DFT results

DFT (PBEsol) gives L21 AlNbRu<sub>2</sub> a density of states within about 0.2 eV of the Fermi level of 0.082 states/eV per atom, a shear modulus (Hill average) of 125.9 GPa, a Young's modulus (Hill average) of 323.6 GPa, an elastic constant C11 of 431.2 GPa, an elastic constant C12 of 160.0 GPa and an elastic constant C44 of 119.9 GPa.

r2SCAN meta-GGA predicts that B2 RuSc has a density of states within about 0.2 eV of the Fermi level of 0.790 states/eV per atom, a mean Fermi velocity of 5.918 10⁵ m/s, a shear modulus (Hill average) of 56.20 GPa, a Young's modulus (Hill average) of 150.0 GPa, an elastic constant C11 of 259.4 GPa and an elastic constant C12 of 97.17 GPa. When RuSc (Pm-3m) is measured, the Young's modulus is 155 GPa (B2).

PW91 predicts that fluorite-type H<sub>2</sub>Sc has a density of states within about 0.2 eV of the Fermi level of 0.243 states/eV per atom and a mean Fermi velocity of 5.442 10⁵ m/s.

PW91 gives Hf2Ge (I4/mcm) (-0.75% biaxial strain in the (001) plane) a density of states within about 0.2 eV of the Fermi level of 0.388 states/eV per atom.

DFT-LDA predicts that AsNbSi (P4/nmm) ((001) plane strained biaxially by -3.6%) has a density of states within about 0.2 eV of the Fermi level of 0.184 states/eV per atom.

r2SCAN meta-GGA predicts that B1 CTa has a density of states within about 0.2 eV of the Fermi level of 0.304 states/eV per atom, a mean Fermi velocity of 9.997 10⁵ m/s, a Drude plasma energy (mean over directions) of 8.452 eV and a resistivity times mean free path, ρλ (mean over directions) of 6.979 10⁻¹⁶ Ω m². Experimentally, CTa (Fm-3m) has a plasma energy of 7.9 eV (fit to optical phase data).

WC gives B<sub>2</sub>CLaPt<sub>2</sub> (I4/mmm) a density of states within about 0.2 eV of the Fermi level of 0.368 states/eV per atom.

r2SCAN meta-GGA predicts that CY<sub>2</sub> (R-3m) has a density of states within about 0.2 eV of the Fermi level of 0.773 states/eV per atom, a mean Fermi velocity of 2.290 10⁵ m/s, a Drude plasma energy (mean over directions) of 2.310 eV, a Drude plasma energy (in the basal plane) of 2.644 eV, a Drude plasma energy (along c) of 1.422 eV and a resistivity times mean free path, ρλ (mean over directions) of 21.16 10⁻¹⁶ Ω m².

DFT (PBEsol) predicts that InBNSb (R3m) has a density of states within about 0.2 eV of the Fermi level of 0.129 states/eV per atom, a shear modulus (Hill average) of 46.77 GPa, a Young's modulus (Hill average) of 120.7 GPa, an elastic constant C11 of 176.1 GPa, an elastic constant C12 of 66.58 GPa and an elastic constant C13 of 41.61 GPa.

LAK gives C15 CaAl2 (Fd-3m) a density of states within about 0.2 eV of the Fermi level of 0.406 states/eV per atom.

vdW-DF-cx predicts that AgCu<sub>2</sub>Sn (P-6m2) has a density of states within about 0.2 eV of the Fermi level of 0.428 states/eV per atom and a mean Fermi velocity of 8.918 10⁵ m/s.

DFT (PBE) predicts that TiNbC2 (I41/amd) has a density of states within about 0.2 eV of the Fermi level of 0.287 states/eV per atom.

DFT-LDA predicts that β-Sn (I41/amd) has a density of states within about 0.2 eV of the Fermi level of 0.461 states/eV per atom, a mean Fermi velocity of 13.06 10⁵ m/s and an energy relative to the diamond structure of -18.08 meV/atom.

PBEsol+SOC gives D022 NbNi<sub>3</sub> a density of states within about 0.2 eV of the Fermi level of 0.416 states/eV per atom and a mean Fermi velocity of 4.020 10⁵ m/s.

DFT-LDA predicts that WGeSi (I4mm) has a density of states within about 0.2 eV of the Fermi level of 0.162 states/eV per atom, a mean Fermi velocity of 5.021 10⁵ m/s, a Drude plasma energy (mean over directions) of 2.837 eV, a Drude plasma energy (in the basal plane) of 2.656 eV, a Drude plasma energy (along c) of 3.170 eV and a resistivity times mean free path, ρλ (mean over directions) of 42.33 10⁻¹⁶ Ω m².

DFT (PBE) predicts that CMo<sub>2</sub>NZr<sub>2</sub> (I-4m2) (lattice fixed to that of Ti<sub>2</sub>Mo<sub>2</sub>CN) has a density of states within about 0.2 eV of the Fermi level of 0.625 states/eV per atom.

DFT (PBE) predicts that ordered InP<sub>0.5</sub>As<sub>0.5</sub> (R-3m) has a density of states within about 0.2 eV of the Fermi level of 0.529 states/eV per atom and a mean Fermi velocity of 6.986 10⁵ m/s.

DFT (PBEsol) predicts that RuO2 (P42/mnm) (at 3 GPa) has a density of states within about 0.2 eV of the Fermi level of 0.549 states/eV per atom, a Drude plasma energy (mean over directions) of 3.675 eV, a Drude plasma energy (in the basal plane) of 3.681 eV, a Drude plasma energy (along c) of 3.664 eV, a resistivity times mean free path, ρλ (mean over directions) of 11.64 10⁻¹⁶ Ω m² and a resistivity times mean free path, ρλ (in the basal plane) of 11.85 10⁻¹⁶ Ω m². When RuO2 (P42/mnm) is measured, the plasma energy is 3.16 eV (in the basal plane, for light polarised along a, at 10 K and at room temperature, from optical reflectivity, on a single crystal). When RuO2 (P42/mnm) at ambient pressure is measured, the plasma energy is 5.22 eV (Drude term of Drude-Lorentz fit, bulk).

r2SCAN meta-GGA gives rock-salt LaS ((001) plane strained biaxially by +1%) a density of states within about 0.2 eV of the Fermi level of 0.574 states/eV per atom, a mean Fermi velocity of 6.991 10⁵ m/s, a Drude plasma energy (mean over directions) of 5.730 eV, a Drude plasma energy (in the basal plane) of 5.678 eV, a Drude plasma energy (along c) of 5.832 eV and a resistivity times mean free path, ρλ (mean over directions) of 11.46 10⁻¹⁶ Ω m².

DFT (PBEsol) gives Hf<sub>2</sub>N<sub>3</sub>V (P-3m1) (remark: doubtful) a density of states within about 0.2 eV of the Fermi level of 0.471 states/eV per atom, a shear modulus (Hill average) of 172.2 GPa, a Young's modulus (Hill average) of 431.7 GPa, an elastic constant C11 of 500.8 GPa, an elastic constant C12 of 158.1 GPa and an elastic constant C13 of 210.4 GPa.

MS2 predicts that AlB2-type B<sub>2</sub>Ti (at 5 gigapascals) has a density of states within about 0.2 eV of the Fermi level of 0.126 states/eV per atom.

DFT (PBEsol) predicts that SiTaZr (Ima2) has a density of states within about 0.2 eV of the Fermi level of 0.545 states/eV per atom, a shear modulus (Hill average) of 117.1 GPa, a Young's modulus (Hill average) of 287.6 GPa, a Drude plasma energy (mean over directions) of 3.959 eV, a resistivity times mean free path, ρλ (mean over directions) of 13.97 10⁻¹⁶ Ω m² and a Poisson's ratio (Hill average) of 0.228.

DFT (PBEsol) predicts that AlB2-type B<sub>2</sub>Ta (at 9 gigapascals) has a density of states within about 0.2 eV of the Fermi level of 0.320 states/eV per atom, a mean Fermi velocity of 9.107 10⁵ m/s, a shear modulus (Hill average) of 235.2 GPa, a Young's modulus (Hill average) of 578.2 GPa, an elastic constant C11 of 692.8 GPa and an elastic constant C12 of 161.6 GPa. Measurements on B2Ta (P6/mmm) at ambient pressure find a shear modulus of 228 GPa (powder) and a Young's modulus of 478 GPa (ceramic, 298 K, extrapolated to zero porosity).

DFT (PBE) predicts that ordered Ta<sub>0.5</sub>Nb<sub>0.5</sub>Co<sub>3</sub> (P-6m2) has a density of states within about 0.2 eV of the Fermi level of 0.998 states/eV per atom.